tetragonal B₂PAs (I4̄2d), S atom occupying an As lattice site, site fraction 1/10 by r²SCAN => lattice constant a 4.648 Å, lattice constant c 9.275 Å, mean distance from the doped site to its 4 nearest neighbours 2.025 Å, change in volume per atom -0.793 %
hexagonal YPtPdIn (P6₃mc), neutral Pd interstitial, 32-site supercell, all Δμ = 0 relative to the elemental phases by GGA-PBEsol => formation energy -0.22 eV
Sn5Ge3Te4 (Cm) by MACE-MPA-0 (machine-learned potential) (remark: doubtful: it includes the strain energy of another functional's geometry) => formation energy 0.01 eV/atom
WMo2Ru5 (Fmm2), neutral W-on-Ru antisite (site 1 of 3), 32-atom cell, from the pure elements by r²SCAN => formation energy 1.02 eV
monoclinic Ba₂PdPH (P2₁/m) by PET-OMAD-S (machine-learned potential) (remark: without LO-TO splitting) => highest zone-center phonon frequency 1345 cm-1
hexagonal Sc₂SbBi (P6₃/mmc), P atom occupying a Sb lattice site, dopant: P, 12.5% by HSE => density of states within about 0.4 eV of the Fermi level 0.145 states/eV per atom
trigonal PdNi₂InSb (P3m1), (112̄0) surface plane, film thickness 6.3 Å by GGA-PBEsol => work function 4.59 eV
hexagonal Cr₂RhN (P6̄m2), neutral N-on-Cr antisite, 36-site supercell, all Δμ = 0 relative to the elemental phases by HSE (remark: doubtful: it includes the strain energy of another functional's geometry) => formation energy 2.27 eV
WMoS2Te2, Se substituting for S (next to 1 Mo and 2 W) in a sheet, 1 in 12 by GGA-PBEsol => substitution energy 0.31 eV
hexagonal SrNi₂Ga₉ (P6/mmm), Cd atom occupying a Ga lattice site (2-fold site), site fraction 1/18 by r²SCAN (remark: doubtful: the cell's symmetry or starting geometry may have kept it from a lower structure) => substitution energy 0.56 eV
reidite (zirconium silicate), Ir atom occupying a Si lattice site, dopant: Ir, 25% by DD-r2SCANH => theoretical gap between filled and empty levels 2.546 eV, net spin moment of the cell 1 μB, largest spin moment on one atom 0.713 μB
cubic ordered Hf₀.₇₅Ti₀.₂₅O₂ (P4̄3m) by HSE => lattice constant a 5.020 Å
cubic CuZnAs (F4̄3m), (110) surface plane, film thickness 6.1 Å by LDA => work function 4.90 eV
cryolite-type sodium hexafluorovanadate(III), Mg atom occupying a vanadium lattice site, site fraction 1/4 by r²SCAN => net spin moment of the cell 5 μB, largest spin moment on one atom 1.435 μB
Zr3HfTi2GeSi2 (Amm2) by GGA-PBEsol => formation energy -0.80 eV/atom
Ba2Sr7 (P-3m1), neutral Sr vacancy (next to 3 Ba and 5 Sr), 36-atom cell by HSE => density of states within about 0.4 eV of the Fermi level 1.297 states/eV per atom
WCoNi2Si5 (P3m1) by GGA-PBEsol => density of states within about 0.2 eV of the Fermi level 0.278 states/eV per atom, shear modulus (Hill average) 84.18 GPa, Young's modulus (Hill average) 219.2 GPa, elastic constant C11 293.6 GPa, elastic constant C12 131.2 GPa, elastic constant C13 123.8 GPa
rhombohedral InMn₂GaO₆ (R3), neutral In-on-Mn antisite (site 1 of 2), 40-site supercell, all Δμ = 0 relative to the elemental phases by r2SCAN+rVV10 (remark: doubtful: it includes the strain energy of another functional's geometry) => formation energy 1.37 eV
tetragonal ZnAl₂SiAs₄ (I4̄2m) by SevenNet-0+D3(BJ) (machine-learned potential) => elastic constant C44 34.07 GPa, Poisson's ratio (Hill average) 0.333, longitudinal speed of sound in a polycrystal 5.011 km/s, transverse speed of sound in a polycrystal 2.509 km/s, elastic Debye temperature 297.9 K
orthorhombic KFe₂Se₃ (Cmcm) by HSE12 => theoretical band gap 0.00 eV
Co3Si2 (P-3m1), Sb substituting for Si, 1 in 12 by GGA-PBEsol => density of states within about 0.4 eV of the Fermi level 0.495 states/eV per atom
monoclinic Ca₂SnGeTe₄ (P2/m), neutral Te-on-Ge antisite, 32-site supercell, all Δμ = 0 relative to the elemental phases by PET-OMat-S (machine-learned potential) => formation energy 1.44 eV
TiGa2F8 (C2/m), Pb substituting for Ga, 1 in 6 by r2SCAN+rVV10 => net spin moment of the cell 1 μB, largest spin moment on one atom 0.493 μB
alpha-Zr₂N₂S by r²SCAN => volume 14.6 Å³/atom; vs expt.: volume 14.43 Å³/atom (diffraction)
hexagonal MgRh₆SiAs₃ (P6̄m2), neutral Si-on-As antisite, 33-site supercell, all Δμ = 0 relative to the elemental phases by PET-MAD-S 1.6 (machine-learned potential) => formation energy -0.57 eV
monoclinic La₆NO₅ (C2/m), (010) surface plane, film thickness 5.4 Å by GGA-PBEsol => density of states within about 0.2 eV of the Fermi level 0.732 states/eV per atom
layered perovskite distrontium ruthenate, Y atom occupying a Sr lattice site, site fraction 1/10 by GGA-PBEsol => substitution energy -1.27 eV
BaMoF6, (11-20) film, about 11 Å thick (on the ordered crystal's own axes) by HISS => largest spin moment on one atom 1.309 μB
tetragonal Mg₂Zn₂Al (P4/mbm), (100) surface plane, film thickness 16.5 Å by HSEsol => work function 3.71 eV
triclinic CuAgBiO₄ (P1̄) by GGA-PBEsol => net magnetic moment 0.03 μB/atom
WNiAl2 (Fm-3m), Mn substituting for Ni, 25% Mn by LDA (remark: doubtful) => net spin moment of the cell 3.321 μB
tetragonal ZrAg₅ (P4/mmm), Cd atom occupying an Ag lattice site (site 3 of 3), site fraction 1/20 by AM05 => density of states within about 0.4 eV of the Fermi level 0.507 states/eV per atom